When BeS2Zn (I-42d, #122) is calculated with r2SCAN, the heat of formation is -1.09 eV atom⁻¹.

When In5NiPd6 (Immm, #71) is calculated with r2SCAN, the occupation n_5p per In atom is 2.1 and the centre of gravity of the occupied In 5p states with respect to the Fermi energy is -3.86 eV.

When YNiSi2 (R-3m) is calculated with r2SCAN, the reflectivity (450 nm) is 46 %, the reflectivity (550 nm) is 46 %, the reflectivity (633 nm) is 45 % and the reflectivity (650 nm) is 45 %.

We ran r²SCAN+rVV10 on AuCl7Te (P-1, #2) and found that its volume is 27.8 A^3/atom. In the lab, AuCl7Te (P-1) shows a volume of 28.47 Å³/atom (diffraction).

We ran r2SCAN on Ag4AlCa5 (P4/mmm, #123) and found that its partial DOS of Ca 3d states at EF per eV and Ca atom is 0.63, its partial DOS of Ag 4d states at EF per eV and Ag atom is 0.028 and its partial DOS of Al 3p states at EF per eV and Al atom is 0.62.

When Ti2CrIr2PdAl2 (P-4m2) is calculated with r2SCAN, the density of states at the Fermi energy is 0.44 per eV per atom.

When Cu2MnSb (P4/mmm) is calculated with r2SCAN, the net magnetic moment μ is 0.00 μB per atom.

When Ce4O10Pa (I4/mmm, #139) is calculated with r2SCAN, the Im ε_inter at ħω = 0.5 eV is 1.8, the Im ε_inter at ħω = 0.75 eV is 1.0, the Im ε_inter at ħω = 1 eV is 0.56, the Im ε_inter at ħω = 1.25 eV is 0.21, the Im ε_inter at ħω = 1.5 eV is 0.14 and the Im ε_inter at ħω = 2 eV is 0.01.

When CaCsCuH4 (P21/m, #11) is calculated with r2SCAN, the shortest Cu–H bond length is 1.61 Å, the shortest Ca–H bond length is 2.38 Å and the shortest Cs–H bond length is 2.97 Å.

When Ga2Lu (Imma, #74) is calculated with r2SCAN (remark: metallic, and in good metals electrons carry most of the heat), the electronic thermal conductivity from the Wiedemann–Franz law at 300 K is 29 W m-1 K-1, the K/μ is 1.53, the longitudinal acoustic velocity is 4.19 km/s, the vt is 2.47 km/s, the average speed of sound is 2.74 km/s, the Debye characteristic temperature is 306 K and the κL,min is 0.72 W m-1 K-1.

When PaPtRh2 (P4/mmm, #123) is calculated with r2SCAN, the volume is 16.8 A^3/atom.

When EuPb3 (Pm-3m, #221) is calculated with r2SCAN, the Im ε_inter at ħω = 0.5 eV is 134, the Im ε_inter at ħω = 0.75 eV is 111, the Im ε_inter at ħω = 1 eV is 81, the Im ε_inter at ħω = 1.25 eV is 64, the Im ε_inter at ħω = 1.5 eV is 46 and the Im ε_inter at ħω = 2 eV is 17.